monoclinic NbS₄Te₂W₂ (Cm), P = 1.5 GPa; r2SCAN+rVV10; atomic volume 20.3 Å³ per atom
rhombohedral Br₆MgMo (R-3); r²SCAN; atomic volume 27.4 Å³ per atom
CsH2I (Pmmn); optB88-vdW; atomic volume 31.0 Å³ per atom
wurtzite zinc telluride; AM05; atomic volume 29.3 Å³ per atom [measured: volume = 27.59 Å³/atom (diffraction)]
tetragonal ditantalum silicide (I4/mcm), +2.4% isotropic strain within the (110) plane; r²SCAN; atomic volume 16.5 Å³ per atom
tetragonal B₂NP (P-4m2), -1% isotropic strain within the (001) plane; PET-OMat-S (machine-learned potential); atomic volume 8.6 Å³ per atom
CaIn2SnO6 (R3); HSE06; atomic volume 13.0 Å³ per atom
zinc-blende gallium nitride (F-43m), -1.5% [111] uniaxial strain; MS-B86bl; atomic volume 11.4 Å³ per atom [measured: unstrained GaN (P63mc): volume = 11.52 Å³/atom (diffraction)]
cubic AlCuNbRu (F-43m); LDA; atomic volume 13.9 Å³ per atom
wurtzite boron phosphide (P6₃mc); r²SCAN; atomic volume 11.6 Å³ per atom [measured: BP (F-43m): volume = 11.68 Å³/atom (diffraction)]
hexagonal Al₄MgSr (P6/mmm), +2% [11-20] uniaxial strain; HSE06; atomic volume 22.5 Å³ per atom
hexagonal GaHfPd (P-6m2); PBEsol+SOC; atomic volume 16.5 Å³ per atom [measured: GaHfPd (P-62c): volume = 16.99 Å³/atom (293 K, diffraction)]
tetragonal sodium gallate (I-42d); WC; atomic volume 13.0 Å³ per atom [measured: NaGaO2 (Pna21): volume = 13.12 Å³/atom (diffraction)]
cubic Ni₄RhTa (F-43m), +0.75% isotropic strain within the (001) plane; BLYP; atomic volume 13.0 Å³ per atom
monoclinic Be₂CdS₂Se₂Zn (C2); PBEsol; atomic volume 19.2 Å³ per atom
YZrGe (P4/nmm); PET-OMAD-S (machine-learned potential); atomic volume 22.3 Å³ per atom
NbVC (Cmmm); r²SCAN; atomic volume 12.6 Å³ per atom
zinc-blende ZnSe (F-43m), +0.5% [110] uniaxial strain; r²SCAN; atomic volume 22.8 Å³ per atom [measured: unstrained ZnSe (F-43m): volume = 22.76 Å³/atom (diffraction)]
trigonal GePb₂Sn (P3m1), -1.6% isotropic strain within the (0001) plane; r²SCAN; atomic volume 34.4 Å³ per atom
rhombohedral BeTe₄Zn₃ (R3m); MACE-MPA-0+D3(BJ) (machine-learned potential); atomic volume 26.9 Å³ per atom
Fe2Co3Ge (P-3m1); TM; atomic volume 11.3 Å³ per atom
Ti3Se2S4 (C2/m), at 4 GPa; BEEF-vdW; atomic volume 19.0 Å³ per atom
tetragonal GeVZr (P4/nmm); PET-OMAD-S (machine-learned potential); atomic volume 16.4 Å³ per atom
tetragonal Cu₃Pt (I4/mmm); PBEsol; atomic volume 12.3 Å³ per atom
Bi2OTe2 (C2/m); SevenNet-0+D3(BJ) (machine-learned potential); atomic volume 27.1 Å³ per atom
CsTlO2 (R-3m); TM; atomic volume 18.3 Å³ per atom
rhombohedral Cd₃HgS₃Te (R3m); r²SCAN; atomic volume 27.8 Å³ per atom
trigonal MgS₃Zn₂ (P3m1); r²SCAN; atomic volume 20.5 Å³ per atom
monoclinic Mo₅NbTa₂ (C2/m); r2SCAN+SOC; atomic volume 16.4 Å³ per atom
orthorhombic Al₂BaS₂Se₂ (Cccm); PET-OMAD-S (machine-learned potential); atomic volume 26.7 Å³ per atom
tetragonal NSnSr (P4/nmm); PBEsol; atomic volume 20.6 Å³ per atom
LaSc4 (I4/mmm), -1.2% uniaxial strain along [001]; PBEsol; atomic volume 25.6 Å³ per atom